Q: What does revPBE give for SnCN2H5Cl3 (Amm2, No. 38)?
A: The calculated smallest direct gap is 1.642 eV.

Task: estimate the HSEsol result for a nanosheet of WSSe.
Answer: calculated smallest direct gap 2.223 eV

In experiments on WS2 (P63/mmc), the formation enthalpy is -62 kcal/mol, or -0.896 eV/atom (298 K).
Task: estimate the r²SCAN result for 3R-WS2 (R3m, No. 160) (remark: doubtful: it includes the strain energy of another functional's geometry).
Answer: formation energy -0.93 eV/atom

Experimentally, Se (P3121) has a band gap of 1.8 eV (298 K).
Task: estimate the RPBE result for t-Se.
Answer: calculated band gap 1.06 eV

Task: estimate the GGA-PBEsol result for Rb2ScAgCl6 (P4/mmm, No. 123) (on the lattice of Cs2ScAgCl6).
Answer: mean distance to the nearest neighbour 2.710 Å and mean distance from the Rb site to its 12 nearest neighbours 3.673 Å

Task: estimate the rVV10 result for Fe2SSe (P4mm) (remark: doubtful).
Answer: volume 17.5 Å³/atom

In experiments on unstrained La2S3 (γ, Th3P4-defect structure, I-43d), the optical gap is 2.8 eV.
Task: estimate the PBE+D4 result for alpha-La2S3 (+1.5% biaxial strain in the (001) plane).
Answer: calculated smallest direct gap 0.910 eV

Task: estimate the GGA-PBEsol result for NiAs2O6 (P-31m, No. 162).
Answer: bulk modulus 172 GPa

Task: estimate the optB86b-vdW result for cubic perovskite BaRuO3 (Pm-3m, No. 221) (at 4 GPa).
Answer: calculated band gap 0.00 eV

As measured, InGa3N4 (alloy, P63mc) has a band gap of 2.55 eV (film, 105 nm, 295 K, optical transmission).
Task: estimate the HSE06@PBE result for InGa3N4 (P-4m2, No. 115) (+2.4% biaxial strain in the (001) plane, other dimensions held).
Answer: calculated smallest direct gap 1.763 eV

Task: estimate the DFT-LDA result for GaVO4 (Cmmm, No. 65).
Answer: calculated smallest direct gap 0.338 eV

Q: What does SevenNet-0 (machine-learned potential) give for Zn2Hg2SeTe3 (Pmm2, No. 25)?
A: The lowest optical phonon at the zone centre (negative if imaginary) is 25.19 cm⁻¹.